Formula & Symmetry & Case & Theory & Remark & Result & experimental value \\
\hline
ordered Sr$_{2.5}$Ca$_{0.5}$Sn$_{0.5}$Ge$_{0.5}$O & Amm2 & - & optB88-vdW & - & volume 25.6 Å³/atom & - \\
lanthanum chromium triantimonide (LaCrSb$_{3}$) & Pbcm & - & PBE & - & lattice constant a 13.33 Å; lattice constant b 6.295 Å; lattice constant c 6.181 Å; density 7.120 g/cm³; mean distance to the nearest neighbour 2.921 Å & a = 13.284, b = 6.212, c = 6.119 Å (295 K, neutron powder diffraction, on the paper's own axes) \\
ordered Zr$_{0.75}$Ti$_{0.25}$O$_{2}$ & I$\bar{4}$2m & +2% biaxial strain in the (110) plane & SevenNet-l3i5 (machine-learned potential) & - & energy relative to the unstrained cell 2.197 meV/atom; mean in-plane stress, positive in tension 1.748 GPa & - \\
NiPtAg$_{2}$Cu$_{4}$ & P4/mmm & - & PW91 & - & density of states within about 0.4 eV of the Fermi level 0.407 states/eV per atom & - \\
ordered RuGe$_{0.5}$Si$_{0.5}$ & Pmn2$_{1}$ & - & LDA & doubtful: it includes the strain energy of another functional's geometry & formation energy -0.40 eV/atom & - \\
HfSn$_{3}$Se$_{8}$ & P$\bar{4}$m2 & at 2 GPa & PBE+D3(BJ) & - & volume 24.9 Å³/atom & - \\
zirconium monofluoride (ZrF) & Fm$\bar{3}$m & at 10 GPa & LDA & - & volume 12.7 Å³/atom & - \\
ordered Ti$_{0.25}$Zr$_{0.75}$SeTe & P3m1 & - & SevenNet-l3i5 (machine-learned potential) & doubtful: it includes the strain energy of another functional's geometry & formation energy -1.04 eV/atom & - \\
ScAlN2 & P4/mmm & - & PBE & - & calculated band gap 0.72 eV & - \\
Mg3Cd3Zn2S8 & C2/m & at 3 GPa & HSE06@PBE & - & calculated band gap 1.72 eV & - \\
lithia (Li$_{2}$O) & Fm$\bar{3}$m & +3.6% biaxial strain in the (110) plane, other dimensions held & PBEsol & - & lowest optical phonon at the zone centre (negative if imaginary) 361.9 cm⁻¹ & - \\
Mg2Zn3O5 & Imm2 & -2.25% biaxial strain in the (001) plane, other dimensions held & r2SCAN+D3(BJ) & doubtful & hole mass (harmonic mean over directions) 0.924 m_e & - \\
triiron aluminide (Fe$_{3}$Al) & Fm$\bar{3}$m & at 5 GPa & PBEsol & - & lowest optical phonon at the zone centre (negative if imaginary) 226.9 cm⁻¹ & - \\
WSeTe & P$\bar{6}$m2 & - & GW (G0W0@PBEsol) & - & calculated smallest direct gap 1.091 eV & - \\
TaNiSi$_{2}$ & I4/mmm & - & PBEsol & - & density 9.228 g/cm³; mean distance to the nearest neighbour 2.572 Å; lattice constant a 3.637 Å; lattice constant c 8.049 Å; mean distance from the Si site to its 12 nearest neighbours 2.665 Å & - \\
GeTiO$_{4}$ & P$\bar{4}$2$_{1}$m & on the lattice of GeSiO4 & PBEsol & - & calculated band gap 1.71 eV & - \\
indium (In) & Im$\bar{3}$m & -1% uniaxial strain along [111] & BLYP & - & density of states within about 0.2 eV of the Fermi level 0.529 states/eV per atom; mean Fermi velocity 12.10 10⁵ m/s; energy relative to the unstrained cell -0.072 meV/atom; uniaxial stress, positive in tension 0.039 GPa & - \\
Ag$_{6}$ZnSn & Pmm2 & +2.4% biaxial strain in the (100) plane & PBEsol & - & longest distance from Ag to its first shell of neighbours 3.121 Å; strain normal to the (100) plane -2.256 % & - \\
wurtzite MgTe & P63mc & - & PET-OMat-S (machine-learned potential) & - & volume 34.5 Å³/atom & volume 33.00 Å³/atom (diffraction) \\
B$_{2}$NAs & P$\bar{4}$m2 & - & HSEsol & - & calculated smallest direct gap 0.648 eV & - \\
Na$_{2}$NiO$_{2}$ & Immm & +3% uniaxial strain along [100] & PET-MAD-S 1.6 (machine-learned potential) & without LO-TO splitting & highest zone-center phonon 611 cm-1 & - \\
AuGaSeTe & R3m & - & SevenNet-0 (machine-learned potential) & - & formation energy -0.30 eV/atom & - \\
MoVS$_{4}$ & P$\bar{6}$m2 & at 2 GPa & r2SCAN & - & density of states within about 0.2 eV of the Fermi level 0.133 states/eV per atom; spin polarisation near the Fermi level -66.36 %; largest spin moment on one atom 0.963 μB & - \\
YSc$_{2}$N$_{3}$ & P$\bar{3}$m1 & - & r2SCAN & - & shear modulus (Hill average) 147.4 GPa; Young's modulus (Hill average) 353.0 GPa; elastic constant C11 390.2 GPa; elastic constant C12 100.3 GPa; elastic constant C13 89.91 GPa & - \\